First-principles data

| formula | symmetry | system | method | computed energy gap [eV] | lab value |
|---|---|---|---|---|---|
| Cu2Sc2Ba3O5S2 | I4/mmm | -0.75% axial strain in the [001] direction | GW (G0W0@HSE06) | 3.27 | unstrained Cu2Sc2Ba3O5S2 (I4/mmm): band gap = 3.27 eV (powder, diffuse reflectance) |
| CdZn2BeS4 | P-42m | - | HSEsol | 3.19 | - |